Simulation summary

r²SCAN run on monoclinic ordered Ge0.125Si0.875 (space group #12) finished: lattice constant a = 8.463 Å, lattice constant b = 4.934 Å, lattice constant c = 8.723 Å, density = 2.590 g/cm³, mean distance to the nearest neighbour = 2.453 Å, mean distance from Ge to its 6 nearest neighbours = 2.563 Å
r²SCAN run on monoclinic Co4IrRu2Ti (space group #12) finished: lattice constant a = 8.868 Å, lattice constant b = 5.157 Å, lattice constant c = 5.130 Å
r²SCAN run on Zn2TiO4 (space group Fd-3m) finished: lattice constant a = 8.433 Å [measured: a = 8.445 Å (inverse spinel)]
r²SCAN run on MgCrF6 (space group R-3) finished: lattice constant a = 5.022 Å, lattice constant c = 13.20 Å [measured: a = 5.091 Å]
r²SCAN run on trigonal Zn3HgCd2S6 (space group #156) finished: lattice constant a = 3.968 Å, lattice constant c = 19.75 Å
r²SCAN run on hexagonal InAuTi4N2 (space group #187) finished: lattice constant a = 3.060 Å, lattice constant c = 13.68 Å
GGA-PBEsol run on NbO (space group Pm-3m), Si substituting for Nb, 1 in 12 finished: lattice constant a = 4.187 Å, mean distance from the doped site to its 4 nearest neighbours = 2.134 Å, change in volume per atom = -0.318 %
HSE06 run on monoclinic SnPb4S5 (space group #12) finished: lattice constant a = 13.93 Å, lattice constant b = 4.199 Å, lattice constant c = 10.29 Å, density = 7.025 g/cm³, mean distance to the nearest neighbour = 2.948 Å, β of the conventional cell = 119.5 °